DFT results

formula, symmetry, system, theory, result, experimental value
SrAgP, I41md, -, HSE06 hybrid DFT, calculated band gap 0.59 eV, -
CsCuO, I4/mmm, -, mBJ, calculated mBJ band gap indirectness (E_dir − Eg) 0.00 eV, -
Pb2InSbO6, R3, -, r2SCAN meta-GGA, electronic contribution to the dielectric constant from r2SCAN 5.39, -
Ba7Rh13, P-3m1, -, r2SCAN meta-GGA, mass per unit volume 8.95 g/cc; cohesive energy per atom 4.34 eV per atom; total density of states (TDOS) at EF 0.91 per eV per atom, -
LaPtBiSb, P4/nmm, -, r2SCAN meta-GGA, mass per unit volume 10.19 g/cc; energy relative to the most stable decomposition products 89 meV/atom; cohesive energy per atom 4.53 eV per atom; total density of states (TDOS) at EF 0.68 per eV per atom, -
vanadium(II) oxide, R3m, "double counting: following, kelvin: 600", PBEsol+DMFT at 600 K, magnetic-ion contribution to the states at the poorer edge of the DMFT gap (0 if there is no gap or a wide band sets it) 93 %, -
yttrium monobromide, C2/m, -, r2SCAN+rVV10, E_form -1.41 eV per atom, -
EuOs3B2, P6/mmm, -, r2SCAN meta-GGA, magnetic moment 0.97 μ_B/atom, -
K2SiP2, Ibam, -, HSE06 hybrid DFT, calculated band gap 1.96 eV, -
Th4ZnAl3, Pm, -, r2SCAN meta-GGA, E_form -0.31 eV per atom, -
Mn5F14, P-1, -, r2SCAN+U, highest magnetic moment on any atom 3.54 Bohr magnetons; Js 0.99 T; magnitude of the spin polarization at the Fermi level 100 %; energy by which FM order is favored over the best competing order 11.9 meV per magnetic atom, -
lead metatantalate, P63/mcm, -, r2SCAN meta-GGA, V/N 14.6 Å3/atom, -
NbReO6, P21/m, -, r2SCAN meta-GGA, E_form -2.19 eV per atom, -
FeRh2O5H, P-3m1, -, r2SCAN+rVV10, magnetic moment 0.00 μ_B/atom, -
HgCH3Cl, P21/m, -, r2SCAN+D4, magnetic moment 0.00 μ_B/atom, -
ScWF6, Fm-3m, -, r2SCAN meta-GGA, magnetic moment 0.00 μ_B/atom, -
SmScP2, R-3m, -, r2SCAN meta-GGA, E_form -1.73 eV per atom, -
Cs3Ho2F9, P63/mmc, -, HSE06 hybrid DFT, V/N 24.4 Å3/atom, -
MnPdAs, P-62m, -, DFT (PBE), E_form -0.22 eV per atom, -
Mn2CoPdN, P4/mmm, -, r2SCAN meta-GGA, magnetic moment 1.90 μ_B/atom, -
bismuthinite (bismuth trisulfide), -, -, r2SCAN meta-GGA, calculated band gap 1.71 eV, band gap = 1.3 eV (orthorhombic)
potassium hexafluoroiodate(V), Fm-3m, -, DFT (PBE), mass per unit volume 2.22 g/cc; cohesive energy per atom 3.09 eV per atom, -
MgIn2Se4, P-42m, -, an optimally tuned hybrid (PBE-based), tuned fraction of short-range exact exchange 33.3 %; position variance ⟨r²⟩ − ⟨r⟩² of the tuning Wannier function 2.18 Å², -
Na3SbS4, R3c, -, r2SCAN meta-GGA, E_form -0.94 eV per atom, -